At the revPBE level, wittichenite (BiCu₃S₃) (remark: the highest of several in any direction) shows an ω_LO(q → 0) of 314 cm⁻¹. At the r2SCAN+rVV10 level, β-GaS [P6₃/mmc] shows a cohesive energy (E_c) of 3.83 eV/atom. According to TASK, BaV2O5(SeO3) [Pnma] (on the r2SCAN structure) has a computed VBM–CBM gap of 2.41 eV. Experimentally, it has a band gap of 2.13 eV (powder, UV-vis diffuse reflectance). At the HSE06 level, B2 ScPt [Pm-3m] shows a volume of 17.8 Å^3/atom. In the lab, ScPt (Pm-3m) shows a volume of 17.45 Å³/atom (diffraction). According to HSEsol, NiO [Fm-3m] has an elastic tensor component C33 of 435 GPa, an elastic tensor component C44 of 93.1 GPa and an elastic tensor component C66 of 93.1 GPa. Experiment gives it a C44 of 105 GPa (NaCl-type, 296 K). According to SCAN, ErPt2 [Fd-3m] has a unit-cell edge length a of 7.526 Å. In the lab, it shows a = 7.575 Å (diffraction). According to r2SCAN, Nd₃Ga₃Ge₂O₁₀S₃ [P-62c] has a volume of 15.4 Å^3/atom. According to PBEsol, γ-CuI [F-43m] (on the r2SCAN+rVV10 structure) (remark: on the structure from r²SCAN+rVV10) has an optical dielectric constant of 6.66. When it is measured, the electronic permittivity is 5.5 (zincblende). At the r2SCAN level, rhombohedral CsGeCl₃ shows a unit-cell edge length a of 7.707 Å and a cell length c of 9.517 Å. According to MS2, rock salt KCl [Fm-3m] has a TO phonon wavenumber at the Brillouin zone centre of 141 cm⁻¹. Experimentally, it has a zone-centre TO phonon of 145 cm⁻¹ (NaCl type, infrared absorption). At the vdW-DF-cx level, AlTi4N3 [P63/mmc] shows an elastic tensor component C33 of 382 GPa, an elastic tensor component C44 of 168 GPa and an elastic tensor component C66 of 160 GPa. According to RPBE, δ-Y2S3 [P21/m] has a volume of 24.8 Å^3/atom. When it is measured, the volume is 23.57 Å³/atom (293 K, diffraction). At the BEEF-vdW level, jacobsite (MnFe₂O₄) shows a magnetic moment per atom of 0.71 Bohr magnetons per atom. Experimentally, it has a saturation moment per atom of 0.65 μB (spinel, 0 K). At the LDA level, Cs₂W₃O₉(TeO₃) [P6₃] shows a unit-cell edge length a of 7.282 Å and a cell length c of 11.936 Å. When it is measured, a = 7.328, c = 12.408 Å (296 K, diffraction). At the revPBE+D3 level, CrP₄ [C2/c] shows a ΔE_f of -0.42 eV/atom. According to optB88-vdW, delafossite CoPdO2 [R-3m] has a G (polycrystalline average) of 87.5 GPa, an isotropic Young's modulus of 230 GPa, a Poisson's ratio (polycrystalline average) of 0.317, an elastic tensor component C11 of 316 GPa, an elastic tensor component C12 of 122 GPa and an elastic tensor component C13 of 133 GPa. At the RPBE level, L21 Fe₂MnSi (remark: in its own antiferromagnetic order) shows a magnetic moment per atom of 0.00 Bohr magnetons per atom. Experimentally, it has a saturation moment per atom of 0.44 μB (L2_1). At the SCAN level, orthorhombic Mo₂C shows a ΔE_f of -0.09 eV/atom. Experiment gives it a formation enthalpy of -52.3 kJ/mol, or -0.181 eV/atom (orthorhombic, 298 K). According to HSEsol, wurtz-kesterite Li₂ZnSnSe₄ has a computed direct band gap of 2.59 eV. Experimentally, Li2ZnSnSe4 (Pc) has a band gap of 2.0 eV (powder, diffuse reflectance). According to r2SCAN0, YNiSi₃ [Cmmm] has a T_D of 604 K. In experiments on it, the Debye temperature is 466 K (orthorhombic Cmmm, single crystal, calorimetric, thermal relaxation calorimetry). According to optB86b-vdW, Ca₄GdO(BO₃)₃ [Cm] has a volume of 12.5 Å^3/atom. Measurements on it find a volume of 12.49 Å³/atom (diffraction). At the r2SCAN+D4 level, orthorhombic CrB shows a ΔE_f of -0.46 eV/atom. When it is measured, the formation enthalpy is -75.4 kJ/mol (orthorhombic). At the revPBE+D3 level, ZrSiO4 [I41/amd] shows a volume of 11.0 Å^3/atom. In experiments on it, the volume is 10.94 Å³/atom (diffraction). At the r2SCAN0 level, elpasolite Cs₂NaBiCl₆ (at the r2SCAN+rVV10 geometry) shows a computed VBM–CBM gap of 5.68 eV. In the lab, Cs2NaBiCl6 (Fm-3m) shows an optical gap of 3.42 eV (UV-vis absorption). At the AM05 level, spinel ZnCr₂O₄ (remark: without LO-TO splitting) shows a highest-frequency Γ mode without LO–TO splitting of 662 cm⁻¹. In experiments on ZnCr2O4 (Fd-3m), the highest zone-centre phonon is 688 cm⁻¹ (cubic spinel, single crystal, 300 K, Raman scattering). According to PBE+D3, spinel Co₃S₄ (remark: D3 may have made this false) has a unit-cell edge length a of 9.192 Å. Experimentally, it has a = 9.416 Å (powder). At the RPBE level, CoTiO3 [R-3] shows a unit-cell edge length a of 5.117 Å and a cell length c of 14.163 Å. Measurements on CoTiO3 (R-3) find a = 5.066, c = 13.918 Å (ilmenite type, 298 K, X-ray diffraction). At the revPBE+D3 level, layered perovskite Sr₂RuO₄ shows a unit-cell edge length a of 3.857 Å and a cell length c of 12.807 Å. As measured, it has a = 3.873, c = 12.745 Å (K2NiF4 type). At the PBE+D3 level, sillenite-type Bi₁₂GeO₂₀ shows an ε_s of 33.5. When Bi12GeO20 (I23) is measured, the static permittivity is 40 (cubic, single crystal). According to PBE, skutterudite LaRu₄Sb₁₂ has a unit-cell edge length a of 9.392 Å. As measured, it has a = 9.27 Å (X-ray diffraction). According to BLYP, iron pyrite (FeS₂) has a local spin moment on Fe of 0.00 μB. At the optB88-vdW level, L21 Rh₂CuSn shows a unit-cell edge length a of 6.214 Å. When it is measured, a = 6.146 Å (Heusler).